Computed values

zircon-type yttrium orthovanadate / DFT-LDA / volume per atom 12.6 Å³ per atom; vs lab value: volume = 13.28 Å³/atom (diffraction)
Sr2Ca2SbBiO [I4mm], +1% uniaxial strain along [001] / DFT (r2SCAN) (remark: without LO-TO splitting) / top zone-centre optical mode 295 cm^-1